trigonal CdI6Pb2 (P-31m, #162) / rVV10 / atomic volume: 41.0 Å^3/atom
cubic Ag3Pt (Pm-3m, #221), -1% uniaxial strain along [001] / GGA-PBEsol / atomic volume: 16.1 Å^3/atom
cubic AgHfMgZn (F-43m, #216) / GGA-PBEsol / atomic volume: 17.6 Å^3/atom
rhombohedral AsBi3Ga4 (R3m, #160) / r²SCAN / atomic volume: 29.7 Å^3/atom
tetragonal AuCu2Rh (P4/mmm, #123) / OFR2 / atomic volume: 13.4 Å^3/atom
tetragonal ordered Cd0.2Mg0.8S0.8Se0.2 (I-4m2, #119) / optB86b-vdW / atomic volume: 23.9 Å^3/atom
antiperovskite NSbSr3, -2% biaxial strain in the (001) plane / GGA-PBEsol / atomic volume: 26.2 Å^3/atom
orthorhombic Ni2W (Cmcm, #63) / r2SCAN+rVV10 / atomic volume: 12.0 Å^3/atom
monoclinic ordered Sc0.4In0.2Al0.4N (C2/m, #12) / vdW-DF-cx / atomic volume: 10.4 Å^3/atom
cubic Ga2Mg6N (Fm-3m, #225) / MS0 / atomic volume: 17.7 Å^3/atom
Ta3W6NbCo2 (Immm) / r²SCAN / atomic volume: 15.8 Å^3/atom
orthorhombic CuIr2Mg3 (Cmmm, #65) / vdW-DF-cx / atomic volume: 15.0 Å^3/atom
Bi2MoO6 (I-42m) / GGA-PBEsol / atomic volume: 15.5 Å^3/atom [measured: Bi2MoO6 (Pca21): volume 13.62 Å³/atom (diffraction)]
tetragonal Al5Rh3 (P4mm, #99) / MS-B86bl / atomic volume: 14.9 Å^3/atom
tetragonal CaGe2MgP4 (I-4, #82) / GGA-PBEsol / atomic volume: 22.1 Å^3/atom
delafossite AgInO2 (R-3m), -1.6% biaxial strain in the (11-20) plane / PBEsol+D3(BJ) / atomic volume: 14.4 Å^3/atom [measured: unstrained AgInO2 (R-3m): volume 14.63 Å³/atom (diffraction)]